Calculations on Hf2ZrMo3N6 (hafnium zirconium molybdenum nitride) (P-62m, hexagonal) with TPSS yield a cell volume per atom of 11.1 Å³/atom.
With DFT (LDA), we obtain for gamma-indium monoselenide (-2% uniaxial strain along [1-100]) a calculated VBM–CBM gap of 0.36 eV. When unstrained InSe (layered bulk crystal, polytype not specified, R3m) is measured, the band gap is 1.35 eV (optical transmission).
With MACE-MPA-0 (machine-learned potential), we obtain for intermetallic ZrNi7 (P-6m2, hexagonal) (remark: without LO-TO splitting) a highest phonon wavenumber at q = 0 (without LO–TO splitting) of 252 cm-1.
With WC, we obtain for CrSi2 (chromium disilicide) (P4/mmm, tetragonal) (remark: not the ground state) a density of states within about 0.2 eV of the Fermi energy of 0.593 states/eV per atom, an average Fermi velocity of 3.209 10⁵ m/s, a spin polarisation in the vicinity of the Fermi level of -22.86 % and a largest local magnetic moment (spin contribution) of 1.371 μ_B.